First-principles data

## GaAuCa$_{2}$(110) surface (P4/mmm, tetragonal), 10.1 Å slab
HSE06 results
calculated bandgap energy: 0.00 eV

## CsCl-type LaAg (Pm-3m), (110) surface, 8.0 Å film
HSE06 results
calculated bandgap energy: 0.00 eV
experiment: bulk LaAg (Pm-3m): band gap = 0 eV (a metal, no gap)